First-principles data

BaSr4Ca [P4/mmm]
functional: PBEsol
compression modulus: 12 GPa

MgZnSn [P63/mmc]
functional: PBEsol
compression modulus: 57 GPa

orthorhombic Au1 B4 Ba2 Ir2 Rh1 [No. 21]
functional: PET-OMat-S (machine-learned potential)
compression modulus: 93 GPa

hexagonal Ca1 O3 Pd1 [No. 182]
functional: SevenNet-l3i5 (machine-learned potential)
compression modulus: 94 GPa

TaTi3C2N2 [P4/mmm]
functional: PBEsol
compression modulus: 304 GPa

Ca2Al3 [Immm]
functional: PBEsol
compression modulus: 48 GPa

MgSO4 [I41/amd]
functional: PBEsol
compression modulus: 96 GPa
measured: MgSO4 (Cmcm): bulk modulus = 64.11 GPa (neutron powder diffraction to 6.4 GPa at room temperature)

tetragonal ordered Cd0.2Mg0.8O [No. 119]
functional: MACE-MPA-0 (machine-learned potential)
compression modulus: 104 GPa

tetragonal Rh2 Sn1 Ti1 [No. 139]
functional: PET-MAD-S 1.6 (machine-learned potential)
compression modulus: 174 GPa

rhombohedral C1 Ta1 Zr1 [No. 160]
functional: HSE06
compression modulus: 187 GPa

trigonal C2 Hf1 N1 V2 [No. 156]
functional: PBEsol
compression modulus: 288 GPa

La2IrPd [Amm2]
functional: PBEsol
compression modulus: 90 GPa

hexagonal P1 V1 Zr1 [No. 189]
functional: PBEsol
compression modulus: 181 GPa

trigonal As2 La1 Mg2 [No. 164]
functional: r2SCAN
compression modulus: 67 GPa

trigonal C1 N2 Nb6 [No. 149]
functional: PBEsol
compression modulus: 271 GPa

orthorhombic C1 Ge3 Si1 Sn3 [No. 38]
functional: PBEsol
compression modulus: 63 GPa

K3TaSeTe3 [R3m]
functional: MACE-MPA-0 (machine-learned potential)
compression modulus: 14 GPa

trigonal ordered ZrS1.5Te0.5 [No. 156]
functional: rVV10
compression modulus: 35 GPa

rhombohedral Cl1 F6 Rb1 [No. 166]
functional: PET-MAD-S 1.6 (machine-learned potential)
compression modulus: 20 GPa

tetragonal Co2 Ni1 Pd1 [No. 99]
functional: PBEsol
compression modulus: 225 GPa

Ta2NbPd [P4/mmm]
functional: PBEsol
compression modulus: 214 GPa

tetragonal Ba4 Br1 Sb1 Se2 [No. 139]
functional: PBEsol
compression modulus: 33 GPa

orthorhombic Hf1 Mo3 Nb1 Ta1 [No. 35]
functional: PBEsol
compression modulus: 211 GPa

monoclinic Cd1 Ge1 Na2 Se2 Te2 [No. 5]
functional: PBEsol
compression modulus: 28 GPa

monoclinic O5 Ru2 [No. 12]
functional: PET-OMat-S (machine-learned potential)
compression modulus: 113 GPa

trigonal ordered Zr0.5Ti0.5O [No. 150]
functional: PBEsol
compression modulus: 223 GPa

tetragonal ordered Zr0.5Ti2.5Sn [No. 139]
functional: SevenNet-l3i5 (machine-learned potential)
compression modulus: 109 GPa

trigonal Ge2 O6 Ti1 [No. 162]
functional: PBEsol
compression modulus: 235 GPa

tetragonal H4 La1 Lu1 [No. 123], 1 + 1 superlattice
functional: PBEsol
compression modulus: 80 GPa

tetragonal Ni1 Si1 Sr1 [No. 129]
functional: PBEsol
compression modulus: 31 GPa

trigonal Hg2 Mg4 S3 Se3 [No. 156]
functional: PBEsol
compression modulus: 53 GPa

cubic Cs2 I6 Pd1 [No. 225]
functional: PBEsol
compression modulus: 12 GPa